crystal, symmetry, case, functional, remark, result, measured
Al₂InAs₂Sb, Pm, -, hybrid DFT (HSE06), -, lowest optical-branch frequency at the BZ center (negative for an imaginary mode) 34.45 cm^-1, -
Pd₂Pt, P3̄m1, +1% biaxial strain in the (0001) plane, HSE12s, -, lowest optical-branch frequency at the BZ center (negative for an imaginary mode) 75.97 cm^-1, -
Ir₄Ti₃HfY₂, C222, -, PET-OMAD-S (machine-learned potential), -, lowest optical-branch frequency at the BZ center (negative for an imaginary mode) 59.02 cm^-1, -
Hg₅CdSe₂Te₄, Cm, at 2 GPa, Stillinger-Weber (force field), -, lowest optical-branch frequency at the BZ center (negative for an imaginary mode) 36.45 cm^-1, -
Tl₂LaRbBr₆, R3, -, MACE-MPA-0 (machine-learned potential), -, lowest optical-branch frequency at the BZ center (negative for an imaginary mode) 26.86 cm^-1, -
Sc3Pt2Au, P4/mmm, -, DFT (PBEsol), -, lowest optical-branch frequency at the BZ center (negative for an imaginary mode) 54.42 cm^-1, -
wolframite-type WMgO₄, -, "+1.6% biaxial strain in the (001) plane, other dimensions held", DFT (r2SCAN), -, lowest optical-branch frequency at the BZ center (negative for an imaginary mode) 89.59 cm^-1; mean high-frequency relative permittivity 4.043; static refractive index n(0) averaged over directions 2.011, "unstrained WMgO4 (P2/c): refractive index 2.2027 (at 633 nm, greatest principal value, prism coupler)"
BiSbO₄, I4₁/a, -, DFT (r2SCAN), -, lowest optical-branch frequency at the BZ center (negative for an imaginary mode) 65.23 cm^-1, -
InGa4P2Bi3, I-4m2, -, DFT (r2SCAN), -, lowest optical-branch frequency at the BZ center (negative for an imaginary mode) -26.68 cm^-1, -
Sn₇Ge, Cm, at 2 GPa, PET-OMat-S (machine-learned potential), -, lowest optical-branch frequency at the BZ center (negative for an imaginary mode) 26.02 cm^-1, -
Ga2BP3, Imm2, -, DFT (PBEsol), -, lowest optical-branch frequency at the BZ center (negative for an imaginary mode) 102.0 cm^-1, -
Mg2Cd2Hg2TeS5, C2, +1.5% uniaxial strain along [010], DFT (PBEsol), -, lowest optical-branch frequency at the BZ center (negative for an imaginary mode) 20.88 cm^-1, -
Rh₅Ag₂, I4/mmm, +3% uniaxial strain along [001], DFT (r2SCAN), -, lowest optical-branch frequency at the BZ center (negative for an imaginary mode) 58.19 cm^-1, -
Ti2SSe3, Pm, +1.5% uniaxial strain along [100], rVV10, -, lowest optical-branch frequency at the BZ center (negative for an imaginary mode) -80.83 cm^-1, -
Cu₂LiCsBr₄, I222, -, DFT (r2SCAN), -, lowest optical-branch frequency at the BZ center (negative for an imaginary mode) 14.03 cm^-1; mean high-frequency relative permittivity 3.016; static refractive index n(0) averaged over directions 1.737, -
AuPt₄, I4/m, -, DFT (r2SCAN), -, lowest optical-branch frequency at the BZ center (negative for an imaginary mode) 86.80 cm^-1, -
Mg2ZrAu4Ge, P4/mmm, -, hybrid DFT (HSE06), -, lowest optical-branch frequency at the BZ center (negative for an imaginary mode) 42.76 cm^-1, -
AgPtW, P4/nmm, -2.4% biaxial strain in the (001) plane, PET-OMat-S (machine-learned potential), -, lowest optical-branch frequency at the BZ center (negative for an imaginary mode) 40.61 cm^-1, -
InRh₂Mg, Fm3̄m, -, DFT-LDA, -, lowest optical-branch frequency at the BZ center (negative for an imaginary mode) 171.8 cm^-1, -
Zn₃Cd₃S₂Te₄, P3m1, +3.38% shear strain between [1-100] and [0001], DFT (PBEsol), -, lowest optical-branch frequency at the BZ center (negative for an imaginary mode) 19.76 cm^-1, -
AlSr₃PO₃, P6₃/mmc, -, DFT (r2SCAN), -, lowest optical-branch frequency at the BZ center (negative for an imaginary mode) -135.2 cm^-1; mean high-frequency relative permittivity 4.961; static refractive index n(0) averaged over directions 2.227, -
Zn₃HgCd₂S₆, P3m1, -, Stillinger-Weber (force field), -, lowest optical-branch frequency at the BZ center (negative for an imaginary mode) 34.68 cm^-1, -
Ga₃AuSr, I4mm, -, DFT (PBEsol), -, lowest optical-branch frequency at the BZ center (negative for an imaginary mode) 65.93 cm^-1; e-ph resistivity at room temperature (I ∥ ab) 13.89 μΩ·cm; c-axis ρ_e-ph at room temperature 18.40 μΩ·cm; dimensionless electron–phonon coupling λ_el-ph 0.456; electron mean free path (EMFP) at room temperature 9.026 nm, -
Ti₂SrKO₆, P4/mmm, -, hybrid DFT (HSE06), -, lowest optical-branch frequency at the BZ center (negative for an imaginary mode) -90.11 cm^-1, -
ZrLa₂SrO₆, R3̄, -, SevenNet-l3i5 (machine-learned potential), -, lowest optical-branch frequency at the BZ center (negative for an imaginary mode) 107.6 cm^-1, -
NbTa2C2, R-3m, on the lattice of NbV2C2, MACE-MPA-0 (machine-learned potential), -, lowest optical-branch frequency at the BZ center (negative for an imaginary mode) 124.0 cm^-1, -
cubic CdSe, F4̄3m, +3% uniaxial strain along [110], DFT (PBEsol), -, lowest optical-branch frequency at the BZ center (negative for an imaginary mode) 161.2 cm^-1, -
Sn₄HfSe₁₀, P3̄m1, -, r2SCAN+rVV10, -, lowest optical-branch frequency at the BZ center (negative for an imaginary mode) 12.03 cm^-1, -
V₂Te, P4/nmm, on the lattice of Ta2Te, rVV10, "doubtful: a control may not isolate what it is meant to, or may not be quite as described", lowest optical-branch frequency at the BZ center (negative for an imaginary mode) -78.53 cm^-1, -
V₃ZrC₄, Pm3̄m, -, DFT (PBEsol), -, lowest optical-branch frequency at the BZ center (negative for an imaginary mode) 177.2 cm^-1, -
Zn₂BeTe₃, P3m1, at 0.5 GPa, DFT (r2SCAN), -, lowest optical-branch frequency at the BZ center (negative for an imaginary mode) 41.44 cm^-1, -
AlPtMoW, F4̄3m, on the lattice of WMoNiAl, MACE-MPA-0 (machine-learned potential), -, lowest optical-branch frequency at the BZ center (negative for an imaginary mode) 155.1 cm^-1, -